crystal, space group, case, theory, remark, calculated lowest direct bandgap [eV], expt.
delta-GaSe, P63mc, -, HSE06@PBE, -, 1.516, "GaSe (P63mc): band gap 3.0 eV (film, 2 layers, 77 K, scanning tunnelling spectroscopy)"
CdZnSeTe, R3m, -, HSE06@PBE, -, 1.464, -
Ge3SSeTe, "Cm, no. 8", -, MS2, doubtful: the gap is so narrow that the bands may be crossed or inverted, 0.127, -
indium(III) sulfide, "R-3m, no. 166", "two-dimensional structure, 1 layer", GGA-PBE, -, 1.309, "bulk In2S3 (β, I41/amd): smallest direct gap 2.03 eV (300 K, optical)"
zinc-blende cadmium sulphide, -, -, HSE06@PBE, -, 2.026, "band gap 2.42 eV (sphalerite, 298 K)"
LiNbO3-type lithium tantalate, -, "(11-20) face, 7.7 Å film", PBE0@PBE, -, 5.641, bulk LiTaO3 (R3c): smallest direct gap 4.9 eV (298 K)
Ga2AlNP2, "Imm2, no. 44", "(100) face, 7.2 Å film", GGA-PBEsol, -, 0.434, -
ordered Cd0.5Zn0.5Te, "R3m, no. 160", "(11-20) face, 4.5 Å film", HSE06@PBE, -, 2.816, -
ordered CdSe0.5Te0.5, "P3m1, no. 156", "(11-20) face, 4.4 Å film", HSE06+D3(BJ), -, 3.092, -
ordered Sn0.5Si0.5O2, "Pmn2_1, no. 31", -, GGA-PBEsol, -, 1.451, -
alpha-gallium(III) nitride, -, "(11-20) face, 14.3 Å film", PBE0@PBE, -, 3.806, bulk GaN (P63mc): band gap 3.39 eV (300 K)
InGaNSb, P3m1, "(11-20) surface, 3.9 Å film", GGA-PBE, -, 1.286, -
WSeTe, "P6_3mc, no. 186", "two-dimensional structure, 1 layer", r2SCAN+rVV10, -, 1.388, -
hexagonal gallium(II) sulfide, -, "two-dimensional structure, 3 layers", HSE06@PBE, -, 2.892, "bulk GaS (hexagonal, P63/mmc): smallest direct gap 3.05 eV"
NaNO2, Imm2, "(010) surface, 13.5 Å film", r²SCAN, -, 2.338, "bulk NaNO2 (Imm2): optical gap 3.14 eV (single crystal, 298 K, approximate, optical absorption edge)"
ordered In0.75Al0.25P, "P3m1, no. 156", -, HSE06@PBE, -, 1.865, "In0.75Al0.25P (alloy, P63mc): band gap 2.05 eV (nanostructure, 300 K, cathodoluminescence)"
ordered InTe0.5Se0.5, "R3m, no. 160", -, HSE, -, 0.662, -
TiWO5, Pmn21, -, GGA-PBEsol, -, 1.488, -
ordered Na2Zn0.5Cd0.5S2, "I222, no. 23", "(001) face, 21.8 Å film", HSE06@PBE, -, 3.096, -
rock-salt LiCl, Fm-3m, "(001) surface, 12.9 Å film", PW91, -, 5.942, "bulk LiCl (NaCl structure, Fm-3m): band gap 9.4 eV"
Pb3SO6, P21/m, -, HSE06@PBE, -, 3.839, -
Zr2Rh2BiSb, "R3m, no. 160", -, GGA-PBE, -, 1.414, -
calcium orthoplumbate, "Pbam, no. 55", "(010) face, 19.8 Å film", HSE06@PBE, -, 2.858, -
CoSbS, P213, "(001) surface, 11.7 Å film", LAK, -, 0.626, "bulk CoSbS (pararammelsbergite type, Pbca): band gap 0.5 eV (thermal gap, from data above 600 K, resistivity vs temperature)"
3C-gallium(III) phosphide, -, "(110) face, 11.7 Å film", PBE0@PBE, -, 3.162, bulk GaP (F-43m): smallest direct gap 2.76 eV (E0 transition)
Ga3PAsSb, "P3m1, no. 156", "(11-20) face, 4.1 Å film", GGA-PBE, -, 1.782, -
AlGa2As3, Cmc21, "(010) surface, 3.5 Å film", HSE06@PBE, -, 2.890, -
zircon-type hafnium orthosilicate, -, -, GGA-PBE, -, 5.649, -
orthorhombic Bi2Se3, Pnma, "(001) surface, 11.4 Å film", HSE06@PBE, -, 1.994, "bulk Bi2Se3 (quintuple-layer structure, R-3m): band gap 0.3 eV (ARPES)"
AlBN2, P3m1, "(11-20) surface, 5.7 Å film", GGA-PBEsol, -, 2.318, -
CsRbFCl, "P4mm, no. 99", "(110) face, 12.6 Å film", GGA-PBE, -, 4.630, -
GeO2, -, "(001) film, about 7 Å thick", HSE06@PBE, -, 2.269, -